How well do first-principles methods describe C8H6Br2O4 (P21/c)?

Volume. Calculations give 11.24 Å³/atom with r2SCAN+rVV10. Experiment gives 11.89 Å³/atom (173 K, diffraction).